First-principles data

With r²SCAN, we obtain for Ni2Si (space group P-3m1) a theoretical band gap of 0.00 eV. In the lab, Ni2Si (Pnma) shows a band gap of 0 eV (metallic, no gap).

Calculations on Ag₄PbHgZn₄(AsO₄)₆ (space group C2) with r²SCAN yield a theoretical band gap of 0.20 eV.

Calculations on Si₂O₃Se (space group Cm) with HSE yield a theoretical band gap of 5.05 eV.

Calculations on NaH2PO4 (space group P21/c) with HSE yield a theoretical band gap of 7.27 eV.

Calculations on LiZr₃Zn₂N (space group Fd3̄m) with r²SCAN yield a theoretical band gap of 0.00 eV.

With HSE, we obtain for Nb₂WMo₂O₁₄ (space group Cm) a theoretical band gap of 3.16 eV.

With r²SCAN, we obtain for CdMnSiO5 (space group C2/c) a theoretical band gap of 1.91 eV.

With G0W0 with spin-orbit coupling, we obtain for InClF2 (space group Cmcm) a theoretical band gap of 5.31 eV.

With HSE, we obtain for CuMgBeAlS₄ (space group Pc) a theoretical band gap of 4.04 eV.

With HSE, we obtain for Ba₂TiS₄ (space group Pnma) a theoretical band gap of 2.98 eV.

With r2SCAN+rVV10, we obtain for TlHoTe₂ (space group R3̄m) (remark: 4f levels left out) a theoretical band gap of 0.74 eV.

Calculations on AlIrI2Br4 (space group P-1) with HSE yield a theoretical band gap of 2.71 eV.

Calculations on Mg₂SnO₄ (magnesium orthostannate) (space group Pnma) with HSE yield a theoretical band gap of 3.74 eV.

Calculations on NbW2Se2S3Cl (space group Pm) with r2SCAN+rVV10 yield a theoretical band gap of 0.82 eV.

With HSE, we obtain for SrAs₂O₆ (space group P6₃/mcm) a theoretical band gap of 5.69 eV.

With HSE, we obtain for (NH₄)₆Tl₃Mg₈RuF₂₇ (space group R3) (spin-restricted) a theoretical band gap of 4.24 eV.

Calculations on wurtzite-kesterite copper zinc silicon selenide with HSE06 with spin-orbit coupling yield a theoretical band gap of 1.94 eV. When it is measured, the band gap is 2.22 eV (wurtz-kesterite, direct).

With HSE, we obtain for Sc₆HfNb₅O₂₄ (space group P1̄) a theoretical band gap of 4.92 eV.

Calculations on Ca3Ga2N4 (space group I41/acd) with HSE yield a theoretical band gap of 2.78 eV.

With HSE, we obtain for ordered Mg₀.₂Cd₀.₈O (space group R3̄m) a theoretical band gap of 1.52 eV.

Calculations on Li₂Sc₃Zr₅N₉ (space group P2/m) with r²SCAN yield a theoretical band gap of 0.00 eV.

Calculations on Sr15LaTi7IrO32 (space group Pm) with r2SCANh yield a theoretical band gap of 2.22 eV.

Calculations on Os3Se8 (space group R-3) with HSE yield a theoretical band gap of 0.00 eV.

With r2SCAN+rVV10, we obtain for Ru4TeSe7 (space group Pm) a theoretical band gap of 0.75 eV.

With HSE, we obtain for Al₃₅VN₃₆ (space group P3m1) a theoretical band gap of 3.50 eV.

Calculations on ordered AgInTe₀.₅Se₁.₅ (space group C2) with HSE yield a theoretical band gap of 0.92 eV.

With HSE06+D3, we obtain for TlAl₃P₄S₁₆ (space group P4̄) a theoretical band gap of 2.67 eV.

Calculations on Li₂ZrN₂ (lithium zirconium nitride) (space group P3̄m1) with HSE yield a theoretical band gap of 2.78 eV.

Calculations on Li₃GeSe₃ (space group R3̄) with HSE yield a theoretical band gap of 2.60 eV.

Calculations on CaSnN₂ (space group R3̄m) with HSE yield a theoretical band gap of 2.84 eV. Measurements on it find a band gap of 2.3 eV (UV-vis diffuse reflectance).

Calculations on Cs₂MgS₃ (space group P1̄) with GGA-PBEsol yield a theoretical band gap of 2.25 eV.

Calculations on Na₄RuH₆ (space group P4/mnc) with HSE yield a theoretical band gap of 3.40 eV.